Computed values

## SnGeSb2Te5 in P1, P1 order with 44% unlike pairs
r2SCAN results
remark: doubtful: it includes the strain energy of another functional's geometry
energy relative to the Cm order: 0.220 meV/atom

## 1T-SnSe2
PBE+D3(BJ) results
volume: 25.6 Å³ per atom
experimental value: volume 25.74 Å³/atom (diffraction)

## Ga2AlN3 in P3m1, at 16 GPa
HSE06@PBE results
computed smallest direct gap: 4.251 eV
experimental value: Ga2AlN3 (alloy, P63mc): band gap 4.09 eV (film, photoluminescence peak)

## Y2ScGaN4 in I4/mmm
PBE results
bulk modulus: 159 GPa

## CuGaCl4 in P2/m
PBE+D3(BJ) results
formation energy: -0.89 eV per atom

## NaSr2NbS6 in Fm-3m
PW91 results
remark: doubtful: it includes the strain energy of another functional's geometry
formation energy: -1.21 eV per atom

## α-GaN, -3% biaxial strain in the (11-20) plane
HSE06@PBE results
computed smallest direct gap: 3.187 eV
experimental value: unstrained GaN (hexagonal, P63mc): band gap 3.4 eV

## Sb2Sr2CdFe2O8 in I4/mmm
PBE+D3(BJ) results
formation energy: -1.54 eV per atom

## wurtzite AlSb in P6_3mc
PBEsol results
bulk modulus: 54 GPa
experimental value: AlSb (zincblende, F-43m): bulk modulus 59 GPa

## Al3PAs2 in I-4m2, +2.4% uniaxial strain along [001]
PBE results
computed band gap: 1.40 eV

## Sc2GaN3 in C2/m
PBEsol results
mean distance from the Ga site to its 6 nearest neighbours: 2.175 Å

## TaNb3As2P2 in Pmm2, +2.4% uniaxial strain along [001], other dimensions held
PBEsol results
density of states within about 0.2 eV of the Fermi level: 0.175 states/eV per atom
energy relative to the unstrained cell: 7.189 meV/atom
uniaxial stress, positive in tension: 5.923 GPa

## MnFe2 in Fmmm, +4.5% shear strain between [001] and [100]
SevenNet-0 (machine-learned potential) results
remark: doubtful: it relaxed to a cell whose proportions differ from the given one's by over 8%
energy relative to the unstrained cell: 7.853 meV/atom
shear stress: 5.162 GPa

## ordered Si0.5Ge0.5 in R-3m, +1% biaxial strain in the (0001) plane
PBEsol results
lowest optical phonon at the zone centre (negative if imaginary): 73.07 cm⁻¹

## GdCuSb2 in P4/nmm, -1% biaxial strain in the (100) plane
PBE results
net magnetic moment: 1.72 μB per atom

## La2SSe2 in P-6m2, -1.5% biaxial strain in the (10-10) plane
PBE results
computed smallest direct gap: 1.562 eV

## Zn2SeTe in P3m1, -3.6% uniaxial strain along [0001], other dimensions held
r2SCAN results
mean distance to the nearest neighbour: 2.480 Å
shortest distance from Se to its first shell of neighbours: 2.414 Å
longest distance from Se to its first shell of neighbours: 2.494 Å

## SiGe5N8 in I-4, -0.75% biaxial strain in the (001) plane
PBEsol results
volume: 11.1 Å³ per atom

## GeC3Si6 in Cm, +2% biaxial strain in the (001) plane, other dimensions held
PBEsol results
density of states within about 0.2 eV of the Fermi level: 0.111 states/eV per atom
mean in-plane stress, positive in tension: 5.437 GPa

## SnGaSbSe4, sheet
PBE results
remark: doubtful
ionization potential: 4.94 eV

## ThRu2Ga2 in I4/mmm
PBEsol results
formation energy: -0.49 eV per atom

## Ti2ZrCN2 in I4/mmm, -1.5% biaxial strain in the (110) plane
PBEsol results
density of states within about 0.2 eV of the Fermi level: 0.367 states/eV per atom
energy relative to the unstrained cell: 10.24 meV/atom
mean in-plane stress, positive in tension: -10.61 GPa

## ordered Cd0.5Zn0.5Se in P3m1, +1.5% shear strain between [1-100] and [0001]
GLLB-SC results
computed band gap: 1.60 eV
experimental value: unstrained Cd0.5Zn0.5Se (alloy, F-43m): band gap 2.1 eV (experimental value quoted from Adachi's 2009 compilation)

## ordered Hf0.25Ti0.75O2 in P2/m, +2.4% biaxial strain in the (001) plane
PBE results
lattice constant a: 4.804 Å
lattice constant b: 3.121 Å
lattice constant c: 9.126 Å
density: 5.461 g/cm³
mean distance to the nearest neighbour: 1.997 Å
shortest distance from Ti to its first shell of neighbours: 1.987 Å